Calculations on ureyite (NaCrSi2O6) with r2SCAN0 yield a volume of 10 Å3/atom. When it is measured, the volume is 10.46 Å³/atom (diffraction).

Calculations on tetragonal Sc2Co (I4/mcm, no. 140) with r2SCAN yield a volume of 19 Å3/atom. As measured, it has a volume of 19.04 Å³/atom (diffraction).

Calculations on cubic Cs2NaBiCl6 (Fm-3m, no. 225) with HSE06+D3 yield a volume of 31 Å3/atom. When it is measured, the volume is 31.87 Å³/atom (298 K, diffraction).

Calculations on chalcopyrite CuFeS2 with vdW-DF2 yield a volume of 20 Å3/atom. In the lab, it shows a volume of 18.22 Å³/atom (diffraction).